Simulation summary

hexagonal Hf3Ta2Ge3C (No. 193) by time-dependent r2SCAN → energy loss at the strongest EEL peak by time-dependent density functional theory 20.4 eV
rhombohedral Ca3Ni7B2 (No. 166) by DFT-PBE → average volume per atom 14 Å^3/atom [measured: volume = 13.71 Å³/atom (diffraction)]
monoclinic bismuth tetroxide (No. 15) by r2SCAN+D4 → crystallographic density D_x 9.47 g/cm³, signed distance to the hull of all other phases (positive above) -10 meV atom⁻¹
triclinic Cs3NiO2(O2) (No. 2) by r2SCAN+U → crystallographic density D_x 4.81 g/cm³, signed distance to the hull of all other phases (positive above) 34 meV atom⁻¹